DFT results

Crystal & Symmetry & System & Functional & Remark & Result & observed \\
\hline
FeSe & - & 2D slab & GGA-PBEsol & doubtful: the cells may be in different spin or electronic states, so their differences needn't come from the stated change & work function 4.4 eV & - \\
Ta3CB2 & Amm2, no. 38 & - & MACE-MPA-0 (machine-learned potential) & - & lowest optical phonon at the zone centre (negative if imaginary) 91.50 cm⁻¹ & - \\
GeBi2Sb2S7 & P3m1, no. 156 & - & rev-vdW-DF2 & - & energy of formation -0.4 eV/atom & - \\
Ga5PAs2Sb2 & R3m, no. 160 & - & GGA-PBE & without LO-TO splitting & top optical phonon 341 cm-1 & - \\
PbTiO3 & P4mm, no. 99 & +2.4% (100) biaxial strain & LDA & - & lowest optical phonon at the zone centre (negative if imaginary) 46.90 cm⁻¹; mean electronic relative permittivity 7.298; long-wavelength refractive index (mean over directions) 2.701 & unstrained PbTiO3 (P4mm): electronic permittivity = 7 (300 K); unstrained PbTiO3 (tetragonal, P4mm): refractive index = 2.75 (at 589 nm) \\
Zr3Mo2Si3 & P63/mcm, no. 193 & - & MACE-MPA-0 (machine-learned potential) & - & bulk modulus 173 GPa & - \\
PtCo3Ge4 & Pm, no. 6 & - & PET-OMat-S (machine-learned potential) & - & bulk modulus 150 GPa & - \\
CaZn2P2 & P-3m1, no. 164 & +3% (10-10) biaxial strain & MACE-MPA-0+D3(BJ) (machine-learned potential) & - & energy relative to the unstrained cell 14.70 meV/atom; mean in-plane stress, positive in tension 3.987 GPa & - \\
VWSi4 & Cmmm, no. 65 & ε_[100] = +1%, uniaxial & r²SCAN & - & longest distance from V to its first shell of neighbours 2.615 Å; mean transverse strain -0.110 % & - \\
Lu2ScIn9 & P-3m1, no. 164 & -2.4% biaxial strain parallel to (11-20), zero out-of-plane strain & PET-OMAD-S (machine-learned potential) & - & energy relative to the unstrained cell 12.51 meV/atom; mean in-plane stress, positive in tension -3.972 GPa & - \\
Sc3In3AlN7 & Cm, no. 8 & +1% (001) biaxial strain & mBJ & - & mean electron mass 0.64 m_e & - \\
MgO & - & - & GGA-PBEsol & - & transverse speed of sound in a polycrystal 5.963 km/s; elastic Debye temperature 929.8 K & transverse speed of sound = 6.014 km/s (rock salt, 300 K, Hill average of single-crystal constants, ultrasonic pulse), Debye temperature = 940 K (periclase, approximate value) \\
Na2TaNbO6 & R3 & -2% biaxial strain in the (0001) plane & GGA-PBE & - & lattice constant a 5.269 Å; lattice constant c 16.07 Å; density 5.361 g/cm³; mean distance to the nearest neighbour 1.992 Å; shortest distance from Nb to its first shell of neighbours 1.900 Å; longest distance from Nb to its first shell of neighbours 2.114 Å & - \\
double perovskite Ba2MgWO6 & - & +1.6% (001) biaxial strain & GGA-PBEsol & without LO-TO splitting & top optical phonon 797 cm-1 & unstrained Ba2MgWO6 (Fm-3m): highest zone-centre phonon = 813 cm⁻¹ (powder, Raman) \\
HgZnS2 & P2, no. 3 & ε_[001] = +2.4%, uniaxial & GGA-PBEsol & - & energy relative to the unstrained cell 2.426 meV/atom; uniaxial stress, positive in tension 1.699 GPa & - \\
YInAlN3 & P3m1, no. 156 & - & PBE0 & - & calculated band gap 3.4 eV & - \\
Cu3Au-type TiZn3 & - & - & RPBE & - & density of states within about 0.2 eV of the Fermi level 0.840 states/eV per atom; mean Fermi velocity 3.420 10⁵ m/s; shear modulus (Hill average) 40.80 GPa; Young's modulus (Hill average) 106.5 GPa; elastic constant C11 115.1 GPa; elastic constant C12 79.38 GPa & - \\
MoSTe & - & 2D slab & HSEsol & doubtful: the step to a band edge, which was taken from another method's bands, may not hold here & calculated smallest direct gap 0.417 eV & - \\
GeZr2TiO8 & I-4, no. 82 & - & GGA-PBEsol & - & volume 11 Å³/atom & - \\
BiRuO3 & R3c, no. 161 & +1.5% (0001) biaxial strain & GGA-PBEsol & - & lattice constant a 5.820 Å; lattice constant c 12.22 Å; density 9.951 g/cm³; mean distance to the nearest neighbour 2.114 Å; shortest distance from Ru to its first shell of neighbours 2.046 Å; longest distance from Ru to its first shell of neighbours 2.068 Å & - \\
TaGe & F-43m, no. 216 & - & MS2 & - & density of states within about 0.2 eV of the Fermi level 0.798 states/eV per atom; mean Fermi velocity 3.905 10⁵ m/s & - \\
PbSn & R-3m, no. 166 & - & GGA-PBE & - & volume 30 Å³/atom & - \\
Ba3ZrTi2O9 & P4/mmm & -3% biaxial strain in the (100) plane & rigid-ion Morse (force field) & - & volume 13 Å³/atom & - \\
Ag & Fm-3m & - & EAM (force field) & - & energy relative to the P63/mmc structure -0.17 meV/atom & - \\